[r2SCAN meta-GGA] ordered Ga0.5Al0.5P [Cm, No. 8], uniaxial strain ε = +2.4% along [010]: lattice parameter a = 14.27 Å, unit-cell edge length b = 3.946 Å, lattice parameter c = 9.153 Å, theoretical density = 3.192 g/cc, ⟨dNN⟩ = 2.364 Å, smallest first-neighbour distance of aluminum = 2.360 Å
[DFT (PBEsol)] InGa2Sb3 [P3m1]: incompressibility = 47 GPa
[HSE06@PBE] β-NaFeO2-type MgN2Si, under biaxial strain of -3% in the (100) plane, other dimensions fixed: theoretical minimum direct band gap = 6.471 eV; vs measured: MgN2Si (Pna21): smallest direct gap 6.35 eV (film, optical transmittance)
[DFT (PBEsol)] CrTe2, sheet (remark: not the ground state): lattice parameter a = 3.631 Å, ⟨dNN⟩ = 2.669 Å, thickness t measured between outermost atomic centres = 3.305 Å, smallest first-neighbour distance of chromium = 2.669 Å, largest Cr–ligand distance in the first coordination shell = 2.669 Å
[vdW-DF-C09] AlAs3Ga2 [Imm2, No. 44], +1.6% axial strain along [010] at fixed cross-section: theoretical VBM–CBM gap = 0.77 eV
[DFT (PBEsol)] S [P3121, No. 152]: theoretical density = 2.136 g/cc, ⟨dNN⟩ = 2.069 Å, lattice parameter a = 4.436 Å, lattice parameter c = 4.387 Å, mean distance between the sulfur site and the 2 closest atoms = 2.069 Å; vs measured: S (Fddd): density 2.06 g/cm³ (specific gravity)
[AM05] NiO [R-3m, No. 166], (0001) biaxial strain, ε = +3%: theoretical VBM–CBM gap = 0.52 eV; vs measured: unstrained NiO (R-3m): band gap 4.0 eV (powder, O K-edge x-ray emission and absorption)
[PET-OMat-S (machine-learned potential)] ZnSnPAs [Pmm2]: cell volume per atom = 24.7 A^3/atom
[PET-OMat-S (machine-learned potential)] IrNiPt2Si4 [Pm, No. 6], (100) biaxial strain, ε = -3%: cell volume per atom = 13.9 A^3/atom
[DFT (PBE)] NbSe2, 2D sheet, +2% uniaxial strain along the shortest lattice vector: density of states within about 0.2 eV of the Fermi energy = 0.917 states/eV per atom, total energy per atom referenced to zero strain = 2.888 meV per atom, in-plane uniaxial stress (+ tensile, − compressive) = 1.414 N/m
[DFT-LDA] ZnP4 [P21/c]: incompressibility = 73 GPa
[DFT (PBE)] TiNbGe2Si2 [F222], +2% uniaxial strain along [010]: cell volume per atom = 15.7 A^3/atom